According to PBE+D3(BJ), a sheet of ScSb3SeTe5 (space group Cm) (1 layer) (remark: doubtful) has an ionization energy of 4.75 eV.
At the DFT-PBE level, the (111) face of CeSn3 (space group Pm-3m) (5.4 Å film) shows a γ_surf of 0.66 J m⁻².
At the DFT-PBE level, the (110) face of thortveitite-type scandium disilicate (15.2 Å film) shows an EA of 3.08 eV.
According to optB88-vdW, Sb substituting for Te (site 1 of 4) in WMoTe4 (space group P21/m) (6.25% Sb) has a density of states N(E) averaged over approximately EF ± 0.4 eV of 0.322 states/eV per atom.
At the MS2 level, the (10-10) surface of wurtzite GaP (space group P63mc) (13.3 Å film) (remark: doubtful: it includes the strain energy of another functional's geometry) shows a γ_surf of 0.76 J m⁻². In the lab, GaP (F-43m) shows a surface energy of 0.94 J/m² ((110) face, fracture energy, fracture experiments).
At the MACE-MPA-0 (machine-learned potential) level, Sc2GaAlN4 (space group P4/mmm) shows an average volume per atom of 10.5 Å³/atom.
At the MACE-MPA-0 (machine-learned potential) level, Sr2CuO3 (distrontium cuprate) (space group Immm) shows an average volume per atom of 14.9 Å³/atom. In experiments on it, the volume is 14.54 Å³/atom (diffraction).
According to PET-MAD-S 1.6 (machine-learned potential), the point defect Cl_S in Pt2SSe3 (space group P3m1) (1 in 4) (remark: doubtful: it includes the strain energy of another functional's geometry) has a substitutional energy of 0.12 eV.